[DFT-HSE06] tetragonal Cu3K4Cl10 (I4/mmm): sizes of the largest moments within atomic spheres (Cu) = 0.70 μB
[DFT-HSE06] orthorhombic NiTeO4 (Imma): sizes of the largest moments within atomic spheres (Ni) = 1.70 μB
[DFT-HSE06] cubic Nb4GaSe8 (F-43m): sizes of the largest moments within atomic spheres (Nb) = 0.83 μB
[DFT-HSE06] CaPaWO6 (P-31c): sizes of the largest moments within atomic spheres (W) = 0.40 μB
[DFT-HSE06] monoclinic Ru3PaBa4O12 (Cm): sizes of the largest moments within atomic spheres (Ru) = 0.97 μB
[DFT-HSE06] cubic MoCs2Cl6 (Fm-3m): sizes of the largest moments within atomic spheres (Mo) = 1.40 μB
[DFT-HSE06] monoclinic VCaSi2O7 (C2): sizes of the largest moments within atomic spheres (V) = 0.80 μB
[DFT-HSE06] RaCrF4 (I4/mcm): sizes of the largest moments within atomic spheres (Cr) = 3.05 μB
[DFT-HSE06] triclinic Nb2Cu3O8 (P-1): sizes of the largest moments within atomic spheres (Cu) = 0.75 μB, sizes of the largest moments within atomic spheres (O) = 0.13 μB; vs experiment: ordered moment = 0.69 μB (triclinic, polar helicoidal magnetic phase, powder, for Cu, 1.6 K)
[DFT-HSE06] monoclinic AuBa5I5 (C2/m): sizes of the largest moments within atomic spheres (Au) = 0.10 μB
[DFT-HSE06] tetragonal NbMnO4 (I-4m2): sizes of the largest moments within atomic spheres (Mn) = 3.44 μB
[DFT-HSE06] monoclinic MnZnNd2O6 (C2/m) (remark: 4f moments left out): sizes of the largest moments within atomic spheres (Mn) = 2.62 μB